[r2SCAN+rVV10] K2Mg3Te4 [Pm]: static dielectric constant = 9
[DFT (r2SCAN)] Ba₂MgIrO₆ (331) surface [#225]: surface energy = 1.2 J/m²
[r2SCAN+U, with HSE06's ε∞] AlNb₄V₃O₁₆ [#25]: highest vibration at Γ, with the longitudinal shift = 845 cm⁻¹, largest principal refractive index = 2.34
[r2SCAN+rVV10] K₃TaSeS₃ [#160]: volume = 29 Å³ per atom
[DFT (r2SCAN)] Mg₃Ga₂SiO₈ (100) surface [#212]: ionization potential = 6.2 eV
[DFT (r2SCAN)] RuSiSe [#31]: electronic permittivity by r2SCAN = 17.72
[phonons at Γ and the response to a field (r2SCAN+rVV10)] Zr₂Ni₂InBi [#122], temperature: 900, bands: hse06, carriers: electrons, doping: 19: static permittivity, as AMSET was given it = 26.7, polar phonon's effective energy = 30 meV
[Boltzmann equation in PET-OMat, on a structure that the potential relaxed and DFT didn't] KFeS2 [C2/c], temperature: 300 (remark: without scattering by spins): lattice thermal conductivity along b at 300 K by the Boltzmann equation in a learned potential = 0.49 W/(m K), lattice thermal conductivity along c at 300 K by the Boltzmann equation in a learned potential = 2.64 W/(m K)
[r2SCAN+U] Nb2VO4 [Pnnm]: formation energy = -2.5 eV per atom
[r2SCAN+rVV10] CuPt-ordered Ga₂AsP: shear modulus = 53 GPa, Young's modulus = 130 GPa
[hybrid DFT (HSE06)] LiSc(OCN)2(OH)2 [Cm]: volume = 12 Å³ per atom
[DFT (r2SCAN)] HfNb₈Cd₉ [#38]: volume = 20 Å³ per atom
[r2SCAN with independent particles and HSE06's gap, at long wavelengths] CuAlAs₄ [#76], gap: HSE06, wavelength: 589, thickness: 500: long-wave refractive index by independent particles = 3.41, long-wave birefringence by independent particles = 0.055
[DFT (LDA)] Ca₂PbH [#129]: net magnetic moment = 0.0 μB per atom
[r2SCAN+D4] orthorhombic GeS: shear modulus = 20 GPa, Young's modulus = 48 GPa
[r2SCAN+U] CrIr₂V₃O₁₂ [#74]: calculated least direct gap = 0.94 eV, calculated band gap with spin-orbit coupling = 0.89 eV
[DFT (r2SCAN)] Zr₂BN [#63]: bulk modulus = 210 GPa
[r2SCAN+rVV10] Ti₂Te₂S [#166]: net magnetic moment = 0.0 μB per atom
[hybrid DFT (HSE06)] KAgF₃ [#62]: largest atomic moment = 0.58 μB, magnetisation = 0.00 T, lead of parallel spins over the best other order = -57 meV per magnetic atom [observed: ordered moment = 0.47 μB (for Ag, give or take 0.15, at 2 K, by neutron diffraction, on a powder)]
[r2SCAN+rVV10] BeIn₆As₄Se₄ [#111]: shear modulus = 25 GPa, Young's modulus = 65 GPa
[Boltzmann equation in PET-MAD, on a structure that the potential relaxed and DFT didn't] CdAsP [#24], temperature: 300: mean lattice thermal conductivity at 300 K by the Boltzmann equation in a learned potential = 3.60 W/(m K), lattice thermal conductivity in its best direction at 300 K by the Boltzmann equation in a learned potential = 4.83 W/(m K), lattice thermal conductivity in its worst direction at 300 K by the Boltzmann equation in a learned potential = 2.75 W/(m K), ratio of the best direction's lattice thermal conductivity to the worst's at 300 K by the Boltzmann equation in a learned potential = 1.75, mean lattice thermal conductivity with one isotope of each element at 300 K by the Boltzmann equation in a learned potential = 3.63 W/(m K), mean width of the phonons, as a share of their frequency, at 300 K by the Boltzmann equation in a learned potential = 1.60 %
[DFT (r2SCAN)] KSnS₂ [#166]: shear modulus = 16 GPa, Young's modulus = 43 GPa
[r2SCAN+U] MgNiPdO₄ [#10]: net magnetic moment = 0.0 μB per atom
[DFT (r2SCAN)] MgZr₂N₃ [#141]: bulk modulus = 233 GPa
[DFT (r2SCAN)] GdAgO₃ [#57]: formation energy = -1.9 eV per atom
[hybrid DFT (HSE06)] PbSnSe₂ [#160]: volume = 29 Å³ per atom
[r2SCAN+rVV10] L12 ZrIr₃: volume = 15 Å³ per atom [observed: volume = 15.33 Å³/atom (diffraction)]
[r2SCAN+U] Cu₅TaO₆ [#2]: density = 6.84 g/cm³, energy above competing phases = 52 meV/atom
[DFT (r2SCAN)] Lu₂HfZrAuTl₃ [#99]: density = 13.03 g/cm³, energy above competing phases = 88 meV/atom, cohesive energy = 4.09 eV/atom, states at Fermi level = 0.74 per eV per atom
[DFT (r2SCAN)] wurtz-stannite Ag₂CdGeS₄: calculated band gap = 1.1 eV [observed: Ag2CdGeS4 (Pna21): band gap = 2.32 eV (UV/vis/NIR diffuse reflectance)]
[DFT (r2SCAN)] 2H-SrNiO₃: volume = 12 Å³ per atom
[DFT (r2SCAN)] TaW₂B (114) surface [#141]: work function = 4.6 eV